crystal  symmetry  system  theory  remark  result  observed
TaNbAsBi  Imm2  -  PET-OMAD-S (machine-learned potential)  -  GH 63.38 GPa; E_Hill 165.6 GPa; Poisson's ratio (Voigt–Reuss–Hill average) 0.307; speed of sound (longitudinal, polycrystalline) 4.401 km/s; aggregate shear-wave velocity VS 2.324 km/s; elastic-constant Debye temperature TD 286.2 K  -
Nb3WO8  Cmmm  -  DFT (PBEsol)  -  heat of formation -2.44 eV/atom  -
CoTiF6  P4/mmm  P4/mmm configuration, 67% heteroatomic pairs  MACE-MPA-0 (machine-learned potential)  -  energy relative to the ordered Fm-3m structure 35.73 meV/atom  -
InScAl2Se6  Cm  -  DFT (r2SCAN)  -  calculated minimum direct band gap 1.476 eV  -
rocksalt SrTe  Fm-3m  -  DFT (LDA)  -  heat of formation -1.77 eV/atom  -
Mg3Cd3Zn2S8  C2/m  -  HSE06@PBE  -  calculated minimum direct band gap 1.974 eV  -
rock-salt ZrN  Fm-3m  at 6 GPa  TPSS  -  mean density of states in a window of roughly ±0.2 eV centred on EF 0.327 states/eV per atom; ⟨vF⟩ 10.33 10⁵ m/s  -
Mg5LaY4  P4/mmm  -  DFT (PBE)  -  mean density of states in a window of roughly ±0.2 eV centred on EF 1.238 states/eV per atom  -
Ba2HfZrO6  P4/mmm  -  DFT (PBE)  -  volume 15.0 Å^3/atom  -
layered LiTiO2  R-3m  uniaxial strain ∥ [1-100]: +1.6%, transverse dimensions constant  DFT (PBE)  -  electronic density of states at the Fermi level N(EF) 0.451 states/eV per atom; ⟨vF⟩ 3.857 10⁵ m/s; E_strain 2.594 meV/atom; axial stress under uniaxial loading (tensile positive) 4.488 GPa  -
CaMgPt6O8  Pm-3  under biaxial strain of +1% in the (110) plane  DFT (PBEsol)  doubtful  mean density of states in a window of roughly ±0.4 eV centred on EF 0.229 states/eV per atom  -
TiWAl6  P4/mmm  -0.8% biaxial strain in the (001) plane  PET-OMAD-S (machine-learned potential)  -  volume 14.9 Å^3/atom  -
PtHgSeTe  P4/mmm  -  DFT (PBEsol)  -  volume 21.8 Å^3/atom  -
W3MoGeSi7  Pmm2  -  DFT (LDA)  -  calculated band gap Eg 0.00 eV  -
SnS2  I-42d  -  GW (G0W0@PBE)  -  calculated band gap Eg 2.65 eV  SnS2 (hexagonal, P-3m1): band gap 2.3 eV
Hf3Zr5N8  P-6m2  P-6m2 order with 12% unlike pairs  DFT (LDA)  -  volume 11.4 Å^3/atom  -
B2 NiAl  -  -  DFT (PBE)  -  volume 12.1 Å^3/atom  volume 11.96 Å³/atom (diffraction)
wurtzite ZnTe  P63mc  +1.5% biaxial strain in the (0001) plane  DFT (PBEsol)  -  lattice strain Δd/d0 of the (0001) planes -0.804 %  -
Cd3ZnSe4  P3m1  -  DFT (PBEsol)  -  a-axis length 4.207 Å; lattice constant c 13.87 Å; calculated density 5.614 g cm⁻³; mean nearest-neighbour (NN) spacing 2.558 Å  -
Sc2AlGaN4  Cm  -  DFT (PBEsol)  -  heat of formation -1.33 eV/atom  -
Ga5AlP5Sb  P3m1  on the lattice of Ga5AlAs5Sb  PET-OMat-S (machine-learned potential)  -  B0 40 GPa  -
TiO2  P42/nmc  -  GW (G0W0@PBE)  -  calculated band gap Eg 3.83 eV  TiO2 (phase not stated): band gap 3.2 eV (pure)
SnGe2Te3  P-3m1  +1.5% uniaxial strain parallel to [11-20]  DFT (PBEsol)  -  E_strain 1.411 meV/atom; axial stress under uniaxial loading (tensile positive) 1.098 GPa  -
CrNbN2  Imma  -  PET-OMat-S (machine-learned potential)  -  aggregate shear-wave velocity VS 3.555 km/s; elastic-constant Debye temperature TD 552.1 K  -
B2 TaRu  Pm-3m  -  rSCAN  -  mean density of states in a window of roughly ±0.2 eV centred on EF 1.477 states/eV per atom  -
PbFI  -  2D form, biaxially strained in plane by +1.5%  vdW-DF-cx  without LO-TO splitting  top zone-centre optical mode 333 1/cm  -
CdMnTe2  P-3m1  -  DFT (PBEsol)  not the ground state  net magnetization 1.18 Bohr magnetons per atom  -
MnPS3  -  2D form, fixed MnPSe3 cell  DFT (LDA)  -  mean nearest-neighbour (NN) spacing 2.154 Å; thickness between the outermost atoms 3.020 Å; average first-shell bond length around the S site 2.058 Å  -
NiAuAg2In2  P3m1  -  WC  -  volume 17.3 Å^3/atom  -
CdHgSe2  P-4m2  -  DFT (PBEsol)  without LO-TO splitting  top zone-centre optical mode 181 1/cm  -
Ag2InGaS4  I-4  -  DFT (PBE)  -  volume 23.6 Å^3/atom  -
Ti2CrN3  P-3m1  +1.5% uniaxial strain along [0001]  SevenNet-0 (machine-learned potential)  -  E_strain 1.348 meV/atom; axial stress under uniaxial loading (tensile positive) 2.973 GPa  -